First-principles data

We ran GW (G0W0 from r2SCAN) on OSiSr3 (Imma) and found that its calculated smallest direct gap is 0.78 eV, its quasi-particle pole strength at the valence band top is 0.70, its Z(CBM) is 0.72, its calculated fundamental gap including spin–orbit effects is 0.78 eV and its calculated direct band gap with SOC is 0.78 eV. Experimentally, OSiSr3 (Pnma) has a band gap of 0.84 eV (powder, diffuse reflectance).